DFT results

MnCo2PtNi4 (P4/mmm) by DFT (PBEsol) → density of states N(E) averaged over approximately EF ± 0.2 eV 1.398 states/eV per atom, spin polarization P close to the Fermi level -35.30 %, largest atomic spin magnetic moment 2.884 μB, M_orb for the most magnetic atomic species 0.013 μB, Hill-averaged shear modulus GH 103.4 GPa, modulus of elasticity (Hill average) 266.7 GPa
NiPt (P2/m) by PBEsol+DMFT → largest lasting magnetic moment of any d shell in the paramagnetic regime 0.383 μB, maximum instantaneous local moment of a d shell 1.063 μB, m*/m_band 1.721
VO₂ (vanadium dioxide) (Pnnm), on the lattice of MnO2 by LDA+U → net magnetic moment μ 0.33 μB per atom
TiZrCN (P4mm) by PET-OMat-S (machine-learned potential) → cell volume per atom 11.4 Å³ per atom
Ni₂Si (dinickel silicide) (Fm-3m) by DFT (PBEsol) → cell volume per atom 12.1 Å³ per atom [measured: Ni2Si (P63/mmc): volume = 10.22 Å³/atom (diffraction)]
MgZnHg₄Se₆ (Cm) by WC → computed E_gap 0.00 eV
Ca₂ZnSn₂ (C2/m) by r2SCAN+SOC → density of states N(E) averaged over approximately EF ± 0.2 eV 0.231 states/eV per atom
BeZn₃TeS₃ (Imm2), Cm order with 42% unlike pairs by DFT (r2SCAN) → strong optical absorption onset E_onset at 10 μm⁻¹ 3.735 eV, reflectance R at λ = 589 nm 20.31 %, n at 589 nm 2.641, 589 nm extinction coefficient 0.017, n at 193 nm 2.506, 193 nm extinction coefficient 2.428